DFT results

Pb3Ge5 in C222 | GGA-PBEsol | cell volume per atom: 23.4 Å³/atom
Ga5Al3Se6S2 in P3m1, #156, (0001) biaxial strain, ε = +1% | DFT-LDA | directionally averaged hole effective mass (harmonic mean): 0.248 m0
MoSSe, freestanding sheet, strained -1% along both in-plane axes | GGA-PBE | mean NN distance: 2.451 Å | height difference Δz between the highest and lowest atoms: 3.255 Å | shortest S–neighbor distance in the first coordination shell: 2.412 Å | distance from sulfur to the furthest atom in its first coordination sphere: 2.412 Å
RhO2 in Fm-3m, #225 | MACE-MPA-0 (machine-learned potential) | cell volume per atom: 9.6 Å³/atom
SnGe3 in P3m1, +1% uniaxial strain along [0001], other dimensions held | GFN1-xTB (tight binding) | E_strain: 0.889 meV per atom | uniaxial stress σ (positive in tension): 1.066 GPa
Fe2Pt3PdNi2 in Pmm2, -0.8% uniaxial strain along [001] | GGA-PBEsol | cell volume per atom: 13.1 Å³/atom
3R-MoTe2, P = 1 GPa | optB88-vdW (remark: doubtful: it includes the strain energy of another functional's geometry) | H − H(2H, trigonal prismatic): 3.33 meV per atom
PtIn2 in Fm-3m, #225 | revPBE | cell volume per atom: 22.9 Å³/atom; vs lab value: volume 21.37 Å³/atom (diffraction)
Mo4Re in C2/m, #12, +1% biaxial strain in (001), no Poisson relaxation | GGA-PBEsol (remark: doubtful) | E_strain: 5.934 meV per atom
2H-CuAlO2 | GGA-PBE | calculated density: 4.957 g/cc | mean NN distance: 1.895 Å | cell parameter a: 2.882 Å | lattice parameter c: 11.41 Å | ⟨d⟩ from the Al site to its 6 NNs: 1.925 Å; vs lab value: a = 2.863, c = 11.314 Å (delafossite, 2H); CuAlO2 (rhombohedral, R-3m): density 5.104 g/cm³ (X-ray)
LiBaGaP2 in I-4m2, #119, uniaxial [001] strain of +1% | GGA-PBEsol | cell parameter a: 3.964 Å | lattice parameter c: 13.20 Å | calculated density: 4.418 g/cc | mean NN distance: 2.637 Å | shortest Ba–neighbor distance in the first coordination shell: 3.357 Å | distance from barium to the furthest atom in its first coordination sphere: 3.357 Å
Hf3ZrO8 in P-42m, #111, (001) biaxial strain, ε = -0.75% | r²SCAN | cell parameter a: 5.029 Å | lattice parameter c: 5.227 Å | calculated density: 9.479 g/cc | mean NN distance: 2.052 Å | shortest Zr–neighbor distance in the first coordination shell: 2.068 Å | distance from zirconium to the furthest atom in its first coordination sphere: 2.068 Å
YGaSc2Al2N6 in C2, #5, P = 2 GPa | GGA-PBE | distance from yttrium to the furthest atom in its first coordination sphere: 2.356 Å | relative volume change: -1.242 %
AlB3N4 in Imm2, #44, P = 0.5 GPa | PBEsol+D3(BJ) | cell volume per atom: 9.1 Å³/atom
MnFe2Co2 in Imm2, #44, uniaxial [100] strain of -3% | GGA-PBEsol (remark: doubtful) | calculated bandgap: 0.00 eV
HfTiSnSiO8 in I-4m2, #119, P = 16 GPa | r²SCAN | effective mass of electrons: 2.23 m0
delafossite LaCuO2 in R-3m, #166, (0001) biaxial strain, ε = +0.75% | GGA-PBE | E_strain: 1.060 meV per atom | average in-plane normal stress (+ tensile, − compressive): 1.198 GPa
perovskite Ti3AlN, P = 1.5 GPa | GGA-PBEsol | frequency of the lowest Γ-point optical mode (negative values denote imaginary frequencies): 122.9 cm⁻¹
NbSSe in P-6m2, P-6m2 order with 35% unlike pairs | PBE+D3(BJ) | ΔE relative to the P3m1 configuration: 0.291 meV per atom
ZrW2TiSi4 in Pmm2, #25, P = 8 GPa | r²SCAN | cell volume per atom: 14.9 Å³/atom
In2AlN3 in P-3m1, #164, uniaxial [11-20] strain of -2.4% | GGA-PBEsol | calculated bandgap: 0.82 eV
Ag4PdNiSn2 in Pm, #6 | PW91 | calculated bandgap: 0.00 eV
cubic Rb3Bi | DFT-LDA | average DOS within approximately ±0.2 eV of the Fermi level: 0.038 states/eV per atom
K3NbO8 in I-42m, #121 | GGA-PBEsol | heat of formation: -1.50 eV/atom
Ge2Sb2S5 in Cm, #8, (001) biaxial strain, ε = +1% | GGA-PBEsol | E_strain: 1.387 meV per atom | average in-plane normal stress (+ tensile, − compressive): 1.135 GPa
La2Fe9Co3P7 in P-6, #174 | GGA-PBE | largest single-site spin moment (m_max): 0.290 Bohr magnetons
CsCl-type NiAl | r²SCAN | average DOS within approximately ±0.2 eV of the Fermi level: 0.396 states/eV per atom | mean Fermi velocity ⟨v_F⟩: 7.630 10⁵ m/s
AuTeI in P21/c, +3% biaxial strain in the (010) plane | SevenNet-l3i5+D3(BJ) (machine-learned potential) (remark: doubtful: it relaxed to a cell whose proportions differ from the given one's by over 8%) | cell volume per atom: 30.5 Å³/atom; vs lab value: unstrained AuTeI (P21/c): volume 32.36 Å³/atom (diffraction)
TaNbMo2Ni12 in Pmm2, #25 | DFT-LDA | cell volume per atom: 11.4 Å³/atom
RbLi7Co2O6 in C2/m, #12 | PBE+U | calculated lowest unoccupied minus highest occupied band energy on the Brillouin-zone sampling grid (can exceed the band gap, 0 if smaller than 0.1 eV): 2.36 eV
Sb2SeTe2, freestanding sheet, uniaxial ε = -1% along the shortest lattice translation | GGA-PBEsol (remark: without LO-TO splitting) | top zone-centre optical mode: 188 cm⁻¹
TaNbP2 in P-3m1 | GGA-PBEsol | heat of formation: -0.77 eV/atom